First-principles data

DFT (r2SCAN) run on cubic GaNiPdTi in #216 finished: ΔHf = -0.6 eV atom⁻¹
hybrid DFT (HSE06) run on tetragonal AlGa₄AgS₈ in #111 finished: ΔHf = -0.8 eV atom⁻¹
hybrid DFT (HSE06) run on monoclinic Y₆C₃SeS₂ in #12 finished: ΔHf = -1.5 eV atom⁻¹
HISS run on tetragonal NiPd₂RuGe₂ in #115 finished: lowest zone-center optical phonon frequency (negative if imaginary) = 81.35 1/cm
DFT (PBEsol) run on trigonal WV₃Si₂C₂ in #156, lattice parameters set to V₃WAl₂C₂ values finished: ρab (phonon-limited, 300 K) = 36.85 uOhm cm, total EPC strength λ = 0.791, electronic mean free path ℓ at 300 K = 2.203 nm
hybrid DFT (HSE06) run on orthorhombic Pt₃TaSc₂ in #71 finished: calculated band gap = 0.0 eV
rVV10 run on hexagonal GaInSSe in #186 finished: ΔHf = -0.5 eV atom⁻¹
PET-OMat-S (machine-learned potential) run on tetragonal ZnNiPtMg in #119 finished: lowest zone-center optical phonon frequency (negative if imaginary) = 133.4 1/cm
CHGNet 0.3.0+D3(BJ) (machine-learned potential) run on Cd2SeTe in R3m finished: volume per atom = 31 Å^3/atom
MACE-MPA-0 (machine-learned potential) run on Li2LaYSe4 in P2/m finished: G_VRH = 19.14 GPa, Hill Young's modulus EH = 49.13 GPa, isotropic Poisson ratio (VRH) = 0.283, polycrystalline longitudinal sound velocity = 3.683 km s⁻¹, S-wave velocity of the polycrystalline material = 2.025 km s⁻¹, elastic Debye temperature θD = 230.5 K
DFT (PBEsol) run on rhombohedral TaLi₇O₆ in #146, -2.4% strain applied along the [0001] axis finished: volume per atom = 9 Å^3/atom
PET-OMat-S (machine-learned potential) run on tetragonal Ru₂GeZn in #123 finished: G_VRH = 77.29 GPa, Hill Young's modulus EH = 203.0 GPa, single-crystal elastic constant C11 = 287.4 GPa, single-crystal elastic constant C12 = 143.2 GPa, single-crystal elastic constant C13 = 131.9 GPa, single-crystal elastic constant C33 = 248.8 GPa
hybrid DFT (HSE06) run on VNb2Mn3 in P4/mmm finished: lowest zone-center optical phonon frequency (negative if imaginary) = 119.6 1/cm
hybrid DFT (HSE06) run on Ba4SbTe2Cl in I4/mmm finished: unit cell dimension a = 6.957 Å, c lattice constant = 14.03 Å, calculated density = 4.705 g/cm3, nearest-neighbor distance averaged over all atoms = 3.449 Å, mean nearest-neighbour (NN) distance of barium for a coordination number of 6 = 3.488 Å
MACE-MPA-0 (machine-learned potential) run on tetragonal PbHgAu₂Te₄ in #121 finished: bulk modulus = 34 GPa
DFT (LDA) run on tetragonal PdPtAuTa in #119 finished: volume per atom = 15 Å^3/atom
DFT (PBEsol) run on wurtzite SiGe, pressurized to 1 GPa (remark: without LO-TO splitting) finished: top zone-centre optical mode = 409 1/cm [experiment: Si0.5Ge0.5 (diamond-type random alloy, Fd-3m): highest zone-centre phonon 490 cm⁻¹ (film, 300 K, Raman scattering)]
DFT (LDA) run on tetragonal CdCN₂ in #119 finished: volume per atom = 16 Å^3/atom [experiment: CdCN2 (R-3m): volume 13.10 Å³/atom (diffraction)]
DFT (PBEsol) run on orthorhombic TiZnO₃ in #36, -1.5% strain applied along the [010] axis finished: low-frequency dielectric constant = 91 [experiment: unstrained TiZnO3 (R-3): static permittivity 19 (ceramic, at 10 GHz)]
DFT (r2SCAN) run on cubic In₃Co₅ in #229 finished: ΔHf = 0.2 eV atom⁻¹
DFT (LDA) run on PdAu5 in Cmmm finished: N(E) within ~0.2 eV of EF = 0.325 states/eV per atom
DFT (LDA) run on InAlN2 in R-3m finished: calculated smallest direct gap = 2.155 eV [experiment: Al0.5In0.5N (alloy, wurtzite, P63mc): optical gap 2.56 eV (film, sputtered on sapphire, degenerate n-type 10^20-10^21 cm-3, Burstein-Moss shifted)]
DFT (r2SCAN) run on rhombohedral IrNaF₆ in #166 finished: calculated density = 5.110 g/cm3, nearest-neighbor distance averaged over all atoms = 1.986 Å, unit cell dimension a = 7.272 Å, c lattice constant = 7.008 Å, avg. NN distance at the Na site (12 neighbors) = 2.756 Å
DFT (r2SCAN) run on BaSr2SnO in P4/mmm finished: bulk modulus = 45 GPa